First-principles data

Q: What does r2SCAN+rVV10 give for orthorhombic SnSe (#62) (treated as non-magnetic)?
A: The calculated lowest direct bandgap is 1.13 eV.
In experiments on SnSe (orthorhombic layered, Pnma), the smallest direct gap is 1.06 eV (single crystal, 300 K, spectroscopic ellipsometry).

Task: estimate the HSE06 result for metacinnabar (HgS).
Answer: calculated lowest direct bandgap 0.39 eV
As measured, HgS (F-43m) has an optical gap of 0.54 eV (film, absorption edge from transmission and reflection).

Task: estimate the HSE06 result for MgZnMoO₅ (#12).
Answer: calculated lowest direct bandgap 4.12 eV and calculated band-gap energy (incl. SOC) 4.08 eV

Q: What does PBE0 give for CaAl₂ThO₆ (#31)?
A: The calculated lowest direct bandgap is 7.76 eV, the mass density is 6.71 g/cm^3 and the energy above the convex hull of competing phases is 40 meV per atom.

Q: What does r2SCAN+U give for LaMoO₄ (#14)?
A: The calculated lowest direct bandgap is 1.58 eV.

Q: What does HSE06 give for 2H-MoTe2 (P63/mmc)?
A: The calculated lowest direct bandgap is 1.44 eV and the calculated band-gap energy (incl. SOC) is 1.06 eV.
In the lab, it shows a smallest direct gap of 1.06 eV (roughly, as the A exciton's energy, at an unstated temperature, by spectroscopic ellipsometry, on exfoliated multilayer flakes) and a band gap of 0.88 eV (2H, 300 K, infrared measurement at ambient conditions).

Task: estimate the HSE06 result for ZrW₂N₄ (#60).
Answer: calculated lowest direct bandgap 1.57 eV and calculated band-gap energy (incl. SOC) 1.23 eV

Task: estimate the HSE06 result for ZnAl3SnP5 (P1).
Answer: calculated lowest direct bandgap 2.61 eV and calculated band-gap energy (incl. SOC) 2.14 eV

Task: estimate the HSE06 result for BaLaZnTaO6 (P21).
Answer: calculated lowest direct bandgap 5.65 eV and mass density 7.73 g/cm^3

Task: estimate the HSE06 result for InGaO3 (Pnma).
Answer: calculated lowest direct bandgap 3.45 eV and calculated band-gap energy (incl. SOC) 3.45 eV
Experiment gives InGaO3 (β-Ga2O3 type, C2/m) a band gap of 3.3 eV (approximate).

Task: estimate the HSE06 result for spinel MgSc₂Se₄.
Answer: calculated lowest direct bandgap 2.03 eV
As measured, it has an optical gap of 2.3 eV (a weak edge, below a stronger one near 2.8 eV, at 295 K, from a Tauc plot of absorption, on a powder).

Task: estimate the r2SCAN+rVV10 result for Zn2Be8Se7S3 (P1).
Answer: calculated lowest direct bandgap 3.21 eV

Q: What does HSE06 give for Dy₃ScS₆ (#206) (remark: 4f levels left out)?
A: The calculated lowest direct bandgap is 2.99 eV and the calculated band-gap energy (incl. SOC) is 2.94 eV.

Q: What does r²SCAN give for Mg6Zn11As2Te14 (Fmm2)?
A: The calculated lowest direct bandgap is 1.31 eV.

Q: What does HSE06 give for CaNbO₃ (#2)?
A: The calculated lowest direct bandgap is 1.89 eV and the calculated band-gap energy (incl. SOC) is 1.88 eV.

Task: estimate the HSE06 result for Mg₃ZnSe₄ (#31).
Answer: calculated lowest direct bandgap 3.39 eV

Task: estimate the HSE06 result for Sr₂SnO₃ (#14).
Answer: calculated lowest direct bandgap 2.78 eV and calculated band-gap energy (incl. SOC) 2.77 eV

Q: What does HSE06 give for BaMoF6 (P-1)?
A: The calculated lowest direct bandgap is 2.29 eV and the calculated band-gap energy (incl. SOC) is 2.23 eV.

Q: What does HSE06 give for PbNbF6 (R-3m)?
A: The calculated lowest direct bandgap is 2.27 eV.

Task: estimate the r²SCAN result for LiCdTeBr (#31).
Answer: calculated lowest direct bandgap 2.09 eV

Q: What does HSE06 give for Be₂GeSiAs₄ (#7)?
A: The calculated lowest direct bandgap is 1.58 eV, the calculated band-gap energy (incl. SOC) is 0.96 eV, the mass density is 4.51 g/cm^3 and the energy above the convex hull of competing phases is 13 meV per atom.

Task: estimate the HSE06 result for LiCdInI₃Br (#62).
Answer: calculated lowest direct bandgap 2.71 eV and calculated band-gap energy (incl. SOC) 2.50 eV

Task: estimate the HSE06 result for ZnO₂ (#205).
Answer: calculated lowest direct bandgap 4.64 eV, mass density 5.55 g/cm^3 and energy above the convex hull of competing phases 255 meV per atom
In the lab, it shows a density of 5.5 g/cm³.

Q: What does HSE06 give for BaTa₂O₆ (#225)?
A: The calculated lowest direct bandgap is 3.68 eV, the mass density is 7.81 g/cm^3 and the energy above the convex hull of competing phases is 71 meV per atom.
In the lab, BaTa2O6 (hexagonal, P6/mmm) shows a density of 7.65 g/cm³ (experimental density). In the lab, BaTa2O6 (tetragonal, P4/mbm) shows a band gap of 3.8 eV.